Hf4CP4 (#139) | PET-OMat-S (machine-learned potential) | V/N 24 Å^3/atom
ordered CdS0.5Se0.5, ultrathin sheet, same cell size and shape as Sn2SSe | GGA-PBEsol | E_vac − E_CBM 5.0 eV
W2MoReSe8 (P3m1), -1% uniaxial strain along [1-100] | PBE+D3(BJ) | net magnetic moment μ 0.0 Bohr magnetons per atom
WCrAl8 (C2/m) | GGA-PBEsol | electronic density of states near the Fermi level (within about 0.2 eV) 0.433 states/eV per atom | degree of spin polarisation around EF 7.00 % | largest single-site spin moment (m_max) 0.869 μB
CaMg2Bi2 (#164) | r²SCAN | bulk modulus 39 GPa [lab value: bulk modulus 37 GPa (synchrotron XRD in a diamond anvil cell)]
MnSbSe2I (#12), ISPIN = 1 | LDA | V/N 22 Å^3/atom [lab value: MnSbSe2I (C2/m): volume 27.15 Å³/atom (153 K, diffraction)]
cubic CsO4Cl, biaxially strained by +2.4% in the (001) plane | PW91 | calculated E_gap 5.1 eV
Bi2Br3I3, sheet, +4.8% uniaxial strain in its plane, at right angles to a shortest lattice vector | PET-OMat-S (machine-learned potential) | E_strained − E_unstrained 4.093 meV/atom | σ2D (uniaxial, tensile positive) 0.433 N/m
chalcopyrite CdSnSb2, biaxially strained by -1.5% in the (001) plane | GGA-PBEsol | E_strained − E_unstrained 2.906 meV/atom | average in-plane normal stress (+ tensile, − compressive) -0.825 GPa
TiCo2Al (#123), -1.5% axial strain in the [001] direction | LDA | net magnetic moment μ 0.1 Bohr magnetons per atom [lab value: unstrained TiCo2Al (Heusler): saturation moment per atom 0.185 μB]
V2CoNiSi8 (#160), biaxially strained by +1% in the (0001) plane | PET-MAD-S 1.6 (machine-learned potential) | V/N 14 Å^3/atom
SnMoS2Se2 (#187), (0001) biaxial strain, ε∥ = +3%, ε⊥ = 0 | LDA | E_strained − E_unstrained 23.79 meV/atom | average in-plane normal stress (+ tensile, − compressive) 6.045 GPa